Simulation summary

Q: What does DFT (r2SCAN) give for Al₄In₂As₅Sb (P3m1, no. 156) (at 2 GPa)?
A: The volume is 25.0 Å³ per atom.

Task: estimate the PET-OMat-S (machine-learned potential) result for Nb6Pt7 (R-3m).
Answer: elastic constant C44 40.02 GPa, Poisson's ratio (Hill average) 0.340, longitudinal speed of sound in a polycrystal 4.712 km/s, transverse speed of sound in a polycrystal 2.322 km/s and elastic Debye temperature 301.9 K

Q: What does SevenNet-0 (machine-learned potential) give for Li2USe3 (C2/m) (remark: without LO-TO splitting)?
A: The top optical phonon is 219 cm⁻¹.

Task: estimate the LAK result for AlPt₂Mg (P4/mmm, no. 123) (+0.5% [001] uniaxial strain).
Answer: density of states within about 0.2 eV of the Fermi level 0.257 states/eV per atom and mean Fermi velocity 8.073 10⁵ m/s

As measured, In2O3 (Ia-3) has an electron mass of 0.3 m_e (density-of-states).
Task: estimate the hybrid DFT (HSE06) result for corundum-type diindium trioxide.
Answer: mean electron mass 0.20 electron masses

Task: estimate the hybrid DFT (HSE06) result for YGe3 (Cmcm) (+2% biaxial strain in the (100) plane).
Answer: density of states within about 0.2 eV of the Fermi level 0.300 states/eV per atom, energy relative to the unstrained cell 7.063 meV/atom and mean in-plane stress, positive in tension 2.698 GPa

Task: estimate the DFT (PBEsol) result for ordered In₀.₄Ga₀.₆P (Imm2, no. 44).
Answer: energy of formation -0.31 eV per atom

Q: What does DFT (PBEsol) give for AlGaTl₃Sb₅ (Imm2, no. 44) (biaxial ε∥ = -1.6%, (010) plane)?
A: The density of states within about 0.2 eV of the Fermi level is 0.066 states/eV per atom, the energy relative to the unstrained cell is 3.909 meV/atom and the mean in-plane stress, positive in tension is -1.190 GPa.

Q: What does DFT (LDA) give for IrHf₂Si₂ (P4/mbm, no. 127) (sheared by +1.5% between the [100] and [001] axes)?
A: The density of states within about 0.2 eV of the Fermi level is 0.423 states/eV per atom.

Q: What does PET-OMat-S (machine-learned potential) give for NpAsS (P4/nmm, no. 129) (biaxial ε∥ = +1.5%, (001) plane)?
A: The volume is 20.6 Å³ per atom.

Q: What does hybrid DFT (HSE06) give for Ti₃Hf₃GeSi₂ (P6̄2m, no. 189)?
A: The energy of formation is -0.79 eV per atom.

In experiments on unstrained YVO4 (I41/amd), the volume is 13.28 Å³/atom (diffraction).
Q: What does DFT (r2SCAN) give for YVO4 (I41/amd) (+2% biaxial strain in the (100) plane)?
A: The volume is 13.7 Å³ per atom.